[r2SCAN meta-GGA] Mo6PtNi (P4/mmm), neutral Mo-on-Pt antisite, 32-atom cell, from the pure elements: defect formation energy = 2.43 eV
[r2SCAN meta-GGA] CuPt7 (Fm-3m), tin on the copper site, 25% Sn doping: lattice constant a = 7.843 Å, mean distance from the doped site to its 12 nearest neighbours = 2.814 Å, change in volume per atom = 1.437 %
[HSE06 hybrid DFT] SnCu3 (P63/mmc), germanium on the copper site, substitution level 1/18 (remark: doubtful: it includes the strain energy of another functional's geometry): substitution energy = 1.09 eV
[SevenNet-0 (machine-learned potential)] Fe2GdB2 (I4/mmm): volume = 12.7 Å³ per atom
[HSE06 hybrid DFT] TaNiO4(110) slab (I41md), 4.6 Å thick: surface energy = 0.87 J/m²
[r2SCAN+rVV10] CrTa2(001) slab (I4/mmm), 9.7 Å thick: density of states within about 0.2 eV of the Fermi level = 0.645 states/eV per atom
[GAM] Cu2MgSiSe4(100) slab (I-42m), 5.7 Å thick (remark: doubtful: the cells may differ in a second way, such as a distortion that only some of them made, so their differences needn't come from the stated change): ionization potential = 5.30 eV
[r2SCAN meta-GGA] PtTa4 (I4/m): volume = 17.4 Å³ per atom
[HSE06 hybrid DFT] LaRhZn11 (P-1), neutral Zn vacancy (next to 2 Rh and 8 Zn), 26-atom cell, from the pure elements (remark: doubtful: it includes the strain energy of another functional's geometry): defect formation energy = 1.41 eV
[HSE06 hybrid DFT] Ir2Zr(001) slab (I41/amd), 6.2 Å thick: density of states within about 0.2 eV of the Fermi level = 0.768 states/eV per atom
[DFT (PBEsol)] ordered SrTe1.5Se1.5 (Cm): volume = 27.5 Å³ per atom
[r2SCAN meta-GGA] Pt2Co(001) slab (Cmcm), 9.5 Å thick: net moment = 0.92 μB per atom
[DFT (PBEsol)] Fe3S4 (P63/m): density of states within about 0.4 eV of the Fermi level = 0.895 states/eV per atom, spin polarisation near the Fermi level = -31.60 %, largest spin moment on one atom = 1.204 μB [lab value: Fe3S4 (Fd-3m): ordered moment 3.25 μB (for Fe, 10 K, neutron powder diffraction)]
[r2SCAN meta-GGA] FeYSi (P4/nmm), neutral iron-site vacancy, 24-atom host supercell, chemical potentials taken from the elemental phases: defect formation energy = 0.84 eV
[r2SCAN meta-GGA] YTaN2 (R-3m), (10-10) surface, 5.6 Å film: density of states within about 0.2 eV of the Fermi level = 0.411 states/eV per atom
[HSE06 hybrid DFT] NiPt4 (I4/m) (remark: doubtful: the run may have ended in a false, metastable or unconverged electronic or spin state): net moment = 0.54 μB per atom
[HSE06 hybrid DFT] AuSr2 (I4/mcm), lithium on the gold site, substitution level 1/8: density of states within about 0.4 eV of the Fermi level = 0.657 states/eV per atom
[DFT (PBEsol)] FeNaCs2H6(11-20) slab (P-3m1), 6.2 Å thick: net moment = 0.10 μB per atom
[r2SCAN+rVV10] VNbHf2N4(010) slab (Cm), 7.8 Å thick: work function = 3.65 eV
[HSE06 hybrid DFT] ordered Hf0.75Zr0.25O2 (C2/m), neutral oxygen-site vacancy (site 1 of 3), calculated in a cell of 36 atoms: mean outward shift of the defect site's first shell of neighbours = -0.011 Å, largest shift of a host atom = 0.057 Å
[HSE06 hybrid DFT] LuKO2(11-20) slab (P63/mmc), 5.0 Å thick: surface energy = 1.24 J/m²
[r2SCAN meta-GGA] ordered Mg0.5Hg0.5S, film with its surfaces parallel to the (010) planes, ~9 Å thick, indexed on the ordered crystal's axes, outermost Hg replaced by Zn: ionization potential = 6.26 eV
[HSE06 hybrid DFT] Ga12PdY4 (Im-3m), neutral gallium on the yttrium site, calculated in a cell of 34 atoms: density of states within about 0.4 eV of the Fermi level = 0.256 states/eV per atom
[HSE06+D3(BJ)] Au3F8 (P21/c): density of states within about 0.4 eV of the Fermi level = 0.254 states/eV per atom